MACE-MPA-0 (machine-learned potential) run on Ti2NbAl3 (P-6m2) finished: compression modulus = 131 GPa
r2SCAN run on CaWO4 (P2/c), -0.8% biaxial strain in the (100) plane finished: ε_s = 13.6 [expt.: unstrained CaWO4 (I41/a): static permittivity 10.7 (powder, microwave permittivity measurement)]
HSE06 run on ordered Sc0.25Al0.75N (P3m1, no. 156) finished: computed bandgap = 4.22 eV
OFR2 run on Ba2Cd2Au4ZnHg (C222, no. 21) (remark: doubtful: it includes the strain energy of another functional's geometry) finished: formation energy per atom = -0.51 eV/atom
MS1 run on SiSn (P63mc) finished: computed bandgap = 0.77 eV
r2SCAN run on GaAl2P3 (I-4m2), at 1 GPa finished: computed smallest direct gap = 2.170 eV
HSE06 run on Hf4MoPd (P4/mmm, no. 123) finished: density of states within about 0.2 eV of the Fermi energy = 1.037 states/eV per atom
HSEsol run on ZrNbWPd (Immm, no. 71), +2% [010] uniaxial strain finished: density of states within about 0.2 eV of the Fermi energy = 0.625 states/eV per atom, energy relative to the unstrained structure = 3.696 meV/atom, uniaxial normal stress (compression negative) = 3.023 GPa